First-principles data

PbCdSe2 in P4/nmm
functional: PET-MAD-S 1.6 (machine-learned potential)
remark: without LO-TO splitting
highest optical phonon frequency at Γ: 174 cm^-1

V3GaO8 in Cm, under uniaxial strain of -3.6% in the [010] direction
functional: mBEEF
magnetic moment per atom: 0.17 Bohr magnetons per atom

Ca2Rh2Hg in Immm
functional: PBEsol
formation energy per atom: -0.40 eV atom⁻¹

BaAu2GeSe4 in I222
functional: LDA
calculated minimum direct energy gap: 0.571 eV

K2TeI4 in I4/mmm
functional: HSE06
conduction-band effective mass: 0.46 m0

LaSn2 in P-3m1
functional: PET-MAD-S 1.6 (machine-learned potential)
remark: doubtful: it relaxed to a cell whose proportions differ from the given one's by over 8%
lowest optical-branch frequency at the BZ center (negative for an imaginary mode): 96.96 cm^-1

CaO in P63/mmc, +1.5% biaxial strain in the (0001) plane
functional: r²SCAN
static relative permittivity: 13.7
lab value: unstrained CaO (Fm-3m): static permittivity 11.1 (infrared dielectric response)

LiTlS2 in P-4m2
functional: PBEsol
mean atomic volume: 23.1 Å3/atom